DFT results

When V<sub>2</sub>Ti [Cmmm, #65] is calculated with PET-OMat-S (machine-learned potential), the average volume per atom is 14.7 Å3/atom.
We ran DFT-r2SCAN on Mg<sub>2</sub>SiO<sub>4</sub> [P-3m1, #164] (uniaxially strained by +3.6% along [11-20]) and found that its average volume per atom is 10.6 Å3/atom. As measured, unstrained Mg2SiO4 (Pnma) has a volume of 10.37 Å³/atom (295 K, diffraction).
When Cd<sub>3</sub>PbSe<sub>4</sub> [Cm, #8] is calculated with DFT-HSE06, the unit-cell edge length a is 15.74 Å, the unit-cell parameter b is 4.416 Å, the lattice parameter c is 7.255 Å, the calculated density is 5.978 g/cm3, the avg. NN distance r<sub>NN</sub> is 2.675 Å and the conventional unit-cell parameter β is 108.6 °.
We ran DFT (LDA) on BiAsTe<sub>3</sub> [Cm, #8] and found that its theoretical E<sub>g</sub> (direct) is 0.307 eV.
We ran PET-OMAD-S (machine-learned potential) on IrHf [Pmma, #51] and found that its lowest zone-center optical phonon frequency (negative if imaginary) is 47.26 cm-1.
We ran HISS on InMg<sub>3</sub>Ge<sub>8</sub> [R-3m, #166] and found that its DOS near E<sub>F</sub> (about ±0.4 eV) is 0.200 states/eV per atom.
We ran DFT-HSE06 on Ni<sub>2</sub>LaSrSb<sub>2</sub> [P-3m1, #164] (remark: without LO-TO splitting) and found that its ω<sub>max</sub>(Γ) is 215 cm-1.
We ran AM05 on PtIr<sub>2</sub>Nb [P4/mmm, #123] and found that its DOS near E<sub>F</sub> (about ±0.4 eV) is 0.553 states/eV per atom and its energy relative to the composition-weighted average of NbIr<sub>3</sub> and NbPt<sub>3</sub> in their Pm-3m forms is 1.706 meV/atom.